Calculated properties

evGW@r²SCAN run on In3AlGe2S2 (C2, no. 5), with the lattice vectors of AlIn3Si2S2 finished: theoretical E_g^dir = 1.353 eV
HLE17 run on Cd5Se3Te2 (Imm2, no. 44) finished: theoretical E_g^dir = 1.245 eV [experiment: CdSe0.6Te0.4 (hexagonal, P63mc): band gap 1.55 eV (film, optical absorption)]